DFT results

r2SCAN+rVV10 gives a 2D sheet of Hf1 S2 Se2 Ta1 a computed E_g of 0.00 eV.

OFR2 gives the (110) surface of YInBi2 [P4/mmm] (5.9 Å film) a computed E_g of 0.00 eV.

HSE06 gives the (0001) surface of Ag4 Cu1 [R-3m] (11.4 Å slab) a computed E_g of 0.00 eV.

HSE06 gives the (1 0 1) surface of O6 Sr3 Ti2 [I4/mmm] (7.6 Å slab) a computed E_g of 0.00 eV.

HSE06+D3(BJ) gives C₇NH₃Se [P1] a computed E_g of 2.27 eV.

HSE06 predicts that the (001) surface of Li9BiSb2 [Immm] (6.9 Å film) has a computed E_g of 0.93 eV.

When bulk CdBr2 (R-3m) is measured, the band gap is 4.5 eV. LDA gives a 2D sheet of cadmium dibromide [P6₃mc] (4-layer) a computed E_g of 2.74 eV.

HSE12s gives the (110) surface of Ni5Cu [P4/mmm] (3.5 Å film) a computed E_g of 0.00 eV.

vdW-DF-cx gives RbInSeS [P2/m] a computed E_g of 1.41 eV.

WC gives the (100) surface of BeZn3Se4 [I-42m] (13.8 Å film) a computed E_g of 0.93 eV.

LDA gives boron monoselenide [Fmm2] a computed E_g of 1.81 eV.

Experiment gives bulk Mg2SiO4 (forsterite, olivine, Pnma) a band gap of 8.8 eV (approximate). r²SCAN gives the (010) surface of Mg2SiO4 [Fddd] (7.0 Å film) a computed E_g of 4.09 eV.

HSEsol gives the (001) surface of Au6Ag5In [Immm] (6.1 Å film) a computed E_g of 0.00 eV.

When bulk Fe2 Ge2 Yb1 (I4/mmm) is measured, the band gap is 0 eV (a metal, no gap). HISS predicts that the (1 0 0) surface of Fe2 Ge2 Yb1 [I4/mmm] (3.9 Å slab) has a computed E_g of 0.00 eV.

HSE06 gives Al1 Ga2 Ni4 Y1 [R-3m] a computed E_g of 0.00 eV.

LDA predicts that the (1 1 0) surface of Al1 Mo6 Ti2 [C2/m] (8.3 Å slab) has a computed E_g of 0.00 eV.

HSE06 predicts that PtTeS4 [P-1] has a computed E_g of 0.82 eV.

BEEF-vdW predicts that K5LiSb2 [R-3m] has a computed E_g of 0.52 eV.

r²SCAN predicts that Ge4 Hf2 Ta4 Ti1 V1 [Amm2] has a computed E_g of 0.00 eV.

HISS predicts that the (1 0 0) surface of Ca1 Cs2 I4 [I4/mmm] (6.0 Å slab) has a computed E_g of 5.19 eV.

r2SCAN+SOC predicts that the (0 0 1) surface of Ca1 Sn1 Zn1 [Pnma] (4.0 Å slab) has a computed E_g of 0.59 eV.

MS0 predicts that TiNiCu2 [P21/m] has a computed E_g of 0.00 eV.

HSE06 predicts that the (0 0 1) surface of Ag4 Au3 [C2/m] (12.5 Å slab) has a computed E_g of 0.00 eV.

r2SCAN+rVV10 gives the (100) surface of MgHf2Ni2 [P4/mbm] (10.8 Å film) a computed E_g of 0.00 eV.

HSE06 predicts that the (1 1 0) surface of Ir1 Ru2 Si3 [P4/mmm] (10.4 Å slab) has a computed E_g of 0.00 eV.

HSE06 predicts that Au8 Hf5 Sc1 [Amm2] has a computed E_g of 0.00 eV.

PBEsol gives the (11-20) surface of Co1 H6 Li1 Na2 [P-3m1] (10.0 Å slab) a computed E_g of 1.32 eV.

HSE12+SOC gives the (11-20) surface of F6 Na2 Th1 [P-31m] (8.4 Å slab) a computed E_g of 7.86 eV.

r2SCAN+SOC predicts that Ta4 Ti4 W3 [C2/m] has a computed E_g of 0.00 eV.

r²SCAN predicts that Hf1 N1 Zr2 [Cmc2₁] has a computed E_g of 0.00 eV.

vdW-DF3-opt1 gives Al1 Cu3 Pt4 [C2/m] a computed E_g of 0.00 eV.

HISS gives the (11-20) surface of Ni1 O3 Pt1 [R-3] (7.7 Å slab) (remark: not the ground state) a computed E_g of 1.07 eV.